TaNbN3 in Pmmn | r2SCAN meta-GGA | mean atomic volume: 10 Å³ per atom
RbPb4(AsO4)3 in P63 | r2SCAN+rVV10 | mean atomic volume: 16 Å³ per atom
NaCl-type CeTe | r2SCAN meta-GGA | mean atomic volume: 33 Å³ per atom [experiment: volume 31.95 Å³/atom (diffraction)]
(CSF4)(C2F4)5 in P1 | rev-vdW-DF2 | mean atomic volume: 14 Å³ per atom
Ta2WB2 in Pmmn | r2SCAN meta-GGA | mean atomic volume: 12 Å³ per atom
Mg3Hg4Cd8SnS16 in P-4m2, #115 | HSEsol | mean atomic volume: 25 Å³ per atom
LaAc3O3(O2)3 in C2/m, #12, spin-restricted | HSE06 hybrid DFT | mean atomic volume: 16 Å³ per atom
Mg2RhTe3 in P6_3/mmc, #194 | r2SCAN meta-GGA | mean atomic volume: 24 Å³ per atom
Y3Cu2Ga in P-3m1, #164 | r2SCAN meta-GGA | mean atomic volume: 22 Å³ per atom
Ag4PbMg13In2Te20 in P1, #1 | r2SCAN+rVV10 | mean atomic volume: 33 Å³ per atom
AgBiF4 in Cm, #8, spin-restricted | r2SCAN0 | mean atomic volume: 15 Å³ per atom
Ba2ScRuAsO3 in P4/nmm, #129 | r2SCAN+rVV10 | mean atomic volume: 18 Å³ per atom
PbMg2O4 in P4_122, #91 | r2SCAN meta-GGA | mean atomic volume: 12 Å³ per atom
TlAsTeO6 in P-31c, #163 | r2SCAN meta-GGA | mean atomic volume: 15 Å³ per atom
Ca2HoTaO6 in P2_1/c, #14 | HSE06 hybrid DFT | mean atomic volume: 13 Å³ per atom
MgCu6Ga6 in Immm, #71 | r2SCAN meta-GGA | mean atomic volume: 14 Å³ per atom